DFT results

Pb₃SnSeTe₃ (P4/mmm) (-1% strain applied along the [110] axis) was studied in DFT-PBEsol, where its average volume per atom equals 31.1 Å³/atom. ScGa₅Al₂O₁₂ (R3) was studied in DFT-PBEsol, where its average volume per atom equals 9.7 Å³/atom. Within PET-OMat-S (machine-learned potential), HgB2CGe (Pmn21) is found to have an average volume per atom of 14.9 Å³/atom. Ca₂AsBr (P6̄m2) was studied in optB88-vdW, where its average volume per atom equals 33.3 Å³/atom. Pb₃Ti₂O₇ (I4/mmm) was studied in DFT-r2SCAN, where its average volume per atom equals 13.3 Å³/atom. Within PET-OMat-S (machine-learned potential), BiScO₃ (Pm3̄m) is found to have an average volume per atom of 13.5 Å³/atom. Experiment gives BiScO3 (C2) a volume of 13.73 Å³/atom (diffraction). Y₂ScBN₄ (Cm) was studied in DFT (LDA), where its average volume per atom equals 14.9 Å³/atom. Within SevenNet-l3i5 (machine-learned potential), ordered In₁.₅Al₀.₅O₃ (R3) (-0.8% biaxial strain parallel to (0001)) is found to have an average volume per atom of 11.8 Å³/atom. Within PET-OMat-S (machine-learned potential), ordered Zr₀.₇₅Ti₀.₂₅O₂ (I4̄2m) (-1% biaxial strain parallel to (001)) is found to have an average volume per atom of 11.2 Å³/atom. Ti₂Ru₄PtAl₃ (R3m) was studied in PET-OMat-S (machine-learned potential), where its average volume per atom equals 14.1 Å³/atom. Within PET-OMat-S (machine-learned potential), Pd4GeSi3 (Pm) (+3.6% biaxial strain in the (001) plane) is found to have an average volume per atom of 15.9 Å³/atom. ScPb₂TaO₆ (Amm2) (+0.5% strain applied along the [001] axis) was studied in DFT-PBEsol, where its average volume per atom equals 13.6 Å³/atom. Within PET-OMAD-S (machine-learned potential), ordered Sc₀.₅Al₀.₅N (C2/m) is found to have an average volume per atom of 9.8 Å³/atom. Within DFT-r2SCAN, Ag₂CdGeSe₄ (I4̄2m) is found to have an average volume per atom of 26.4 Å³/atom. hP12-WB2 (P63/mmc) (-1% biaxial strain in the (10-10) plane) was studied in DFT-PBE, where its average volume per atom equals 9.1 Å³/atom. In the lab, unstrained WB2 (P63/mmc) shows a volume of 8.91 Å³/atom (diffraction). Na₂Ca₂V₃O₁₀ (I4/mmm) was studied in PBE+U, where its average volume per atom equals 11.6 Å³/atom. Within PET-OMat-S+D3(BJ) (machine-learned potential), SnSSe (Cm) is found to have an average volume per atom of 24.3 Å³/atom. TiBiSc2O6 (R32) was studied in PET-OMat-S (machine-learned potential), where its average volume per atom equals 12.8 Å³/atom. Cs4Mn3NiF12 (R-3m) was studied in PBE+U, where its average volume per atom equals 17.9 Å³/atom. Within PET-OMAD-S (machine-learned potential), AgCuCl₂ (P3m1) is found to have an average volume per atom of 21.2 Å³/atom. Within vdW-DF-cx, ordered Sn₀.₅Ge₀.₅S₀.₂₅Se₁.₇₅ (Cm) is found to have an average volume per atom of 24.1 Å³/atom. Within DFT-PBE, hexagonal perovskite BaVS₃ is found to have an average volume per atom of 22.4 Å³/atom. Measurements on it find a volume of 22.06 Å³/atom (diffraction). LaPd₂In (P6₃/mmc) (at 4 gigapascals) was studied in PET-OMat-S (machine-learned potential), where its average volume per atom equals 21.5 Å³/atom. In experiments on LaPd2In (P63/mmc) at ambient pressure, the volume is 21.84 Å³/atom (293 K, diffraction). Within DFT-PBE, Zr₂HfTaGe₄ (Pmmm) (-1% biaxial strain parallel to (010)) is found to have an average volume per atom of 18.4 Å³/atom. Within PBE+D3(BJ), AsF₅ (I4/m) (-0.8% biaxial strain parallel to (001)) (remark: doubtful) is found to have an average volume per atom of 13.5 Å³/atom. When unstrained AsF5 (P63/mmc) is measured, the volume is 15.42 Å³/atom (diffraction). NbZrV₂Si₄ (Pmm2) was studied in DFT-r2SCAN, where its average volume per atom equals 15.1 Å³/atom. Within DFT-PBE, TaNbP2 (Imm2) is found to have an average volume per atom of 16.0 Å³/atom. CoAgAl (F4̄3m) was studied in DFT-r2SCAN (remark: not the ground state), where its average volume per atom equals 17.4 Å³/atom. Within DFT-PBE, CoTiNi₂Ge₄ (Pm) (+1% biaxial strain parallel to (100)) is found to have an average volume per atom of 14.9 Å³/atom. ordered Cd₀.₅Hg₀.₅S₀.₇₅Se₀.₂₅ (P3m1) (-1% biaxial strain parallel to (101̄0)) was studied in DFT (LDA), where its average volume per atom equals 25.1 Å³/atom. Within DFT-r2SCAN, ordered InP₀.₆Sb₀.₄ (R3m) is found to have an average volume per atom of 29.4 Å³/atom. wurtzite CdTe (P6₃mc) was studied in DFT (LDA), where its average volume per atom equals 33.6 Å³/atom. Measurements on CdTe (F-43m) find a volume of 34.01 Å³/atom (diffraction).